DFT results

Compound  Symmetry  Theory  Result  experiment
Ge7C  Pmm2  HSE  formation enthalpy 0.29 eV atom⁻¹  -
Y₄Ti₄Ga₃Ge  I4mm  r²SCAN  density of states within about 0.4 eV of the Fermi energy 0.879 states/eV per atom; spin polarization near EF -4.85 %; maximum spin magnetic moment on a single atom 0.823 μ_B  -
wurtzite indium antimonide  -  PET-OMAD-S (machine-learned potential)  volume per atom 34.6 Å3/atom  InSb (F-43m): volume = 34.12 Å³/atom (diffraction)
TlMgRhI6  P312  GGA-PBEsol  bulk modulus B 18 GPa  -